Simulation summary

formula; space group; case; observed; theory; remark; result
Sr2In2Al; C2/m; neutral H interstitial, 30-atom cell, from the pure elements; -; r2SCAN+SOC; doubtful: it includes the strain energy of another functional's geometry; formation energy -0.25 eV
orthorhombic Hf2Zr4GaSb2; Amm2, #38; -; -; optB86b-vdW; doubtful: it includes the strain energy of another functional's geometry; energy of mixing from Hf6GaSb2 and Zr6GaSb2 in the P-62m structure -27.99 meV/atom
tetragonal La4SbTe7; P-4m2, #115; -; -; SOGGA; doubtful; density of states within about 0.4 eV of the Fermi level 0.213 states/eV per atom
monoclinic Pt5Al; C2/m, #12; -; -; EAM (force field); -; "shear modulus (Hill average) 60.42 GPa; Young's modulus (Hill average) 167.8 GPa; Poisson's ratio (Hill average) 0.389; longitudinal speed of sound in a polycrystal 4.244 km/s; transverse speed of sound in a polycrystal 1.811 km/s; elastic Debye temperature 246.8 K"
tetragonal Ba2AgO4 (001); I4/mmm, #139; 19.3 Å thin film; -; DFT-LDA; doubtful: it includes the strain energy of another functional's geometry; surface energy 0.71 J/m2
trigonal YSc3In2N6; P-3m1, #164; neutral missing In atom, vs. pure elements, 36 atoms/cell; -; r²SCAN; -; formation energy 5.73 eV
Fe2Pd6Ag; C2/m; (100) surface, 8.1 Å film; -; DFT-LDA; -; net magnetic moment 0.87 μB/atom
monoclinic SrPbHf2O6; Cm, #8; -; -; SevenNet-l3i5 (machine-learned potential); -; "shear modulus (Hill average) 48.13 GPa; Young's modulus (Hill average) 124.6 GPa; highest zone-centre vibration of the computed cell 691.4 cm⁻¹; energy of mixing from PbHfO3 and SrHfO3 in the Ima2 structure 9.251 meV/atom; Poisson's ratio (Hill average) 0.295; longitudinal speed of sound in a polycrystal 4.549 km/s"
orthorhombic Ba2SrPd (010); Immm, #71; 9.1 Å thin film; -; rev-vdW-DF2; -; theoretical band gap 0.00 eV
Ti5WCo4; P4/mmm; -; -; GGA-PBEsol; without LO-TO splitting; highest zone-center phonon frequency 340 cm-1
triiron aluminide; -; (10-10) slab, approximately 9 Å in thickness, {10-10}-oriented with respect to the parent hexagonal axes; -; MS-B86bl; -; net magnetic moment 1.73 μB/atom
rhombohedral RuIr4 (10-11); R-3m, #166; 9.3 Å thin film; -; HSE; -; density of states within about 0.2 eV of the Fermi level 0.828 states/eV per atom
SmTlS2; R-3m; -; a = 4.13, c = 22.25 Å (alpha-NaFeO2 type); GGA-PBEsol; -; "lattice constant a 4.085 Å; lattice constant c 21.55 Å; density 6.700 g/cm³; mean distance to the nearest neighbour 2.877 Å; shortest distance between two atoms 2.778 Å"
CaPtZnAl2; I4mm; (100) surface, 12.4 Å film; -; r2SCAN+rVV10; -; theoretical band gap 0.00 eV
monoclinic nickel(II) tungstate; P2/c, #13; -; formation enthalpy -1.95 eV/atom (298 K, Kubaschewski's thermochemical tables); r²SCAN; not the ground state; formation energy -1.99 eV/atom
Pb3SnSe4; Pmn21; Sb substituting for Pb (site 1 of 2), 1 in 12; -; BEEF-vdW; doubtful: it includes the strain energy of another functional's geometry; substitution energy 1.14 eV
Cd4ZnS4Se; Cm; neutral Se-on-Cd antisite (site 3 of 4), 30-atom cell, from the pure elements; -; HSE; doubtful: it includes the strain energy of another functional's geometry; formation energy 3.42 eV
tetragonal Ba8SbAs3H4; I4mm, #107; -; -; HSE; -; theoretical band gap 1.28 eV
orthorhombic HfCoSi; Pnma, #62; Sc substituting for Hf, site fraction 1/8; -; r2SCAN+SOC; doubtful: it includes the strain energy of another functional's geometry; substitution energy 0.12 eV
hexagonal Zr6IrSb2; P-62m, #189; -; -; r²SCAN; -; formation energy -0.79 eV/atom
TiCu2; P6/mmm; (10-10) surface, 10.9 Å film; -; mTASK; -; work function 4.43 eV
rhombohedral Pd3Se2 (0001); R32, #155; 5.2 Å thin film; -; PET-OMat-S (machine-learned potential); -; surface energy 0.85 J/m2
FePd2Zn; -; (110) slab, thickness: approx. 8 Å; -; PBEsol+DMFT; -; "largest lasting moment of a d shell in the paramagnet 2.892 μB; largest instantaneous moment of a d shell 2.970 μB"
hexagonal WCo (10-10); P63/mmc, #194; 8.3 Å thin film; -; r²SCAN; -; surface energy 3.36 J/m2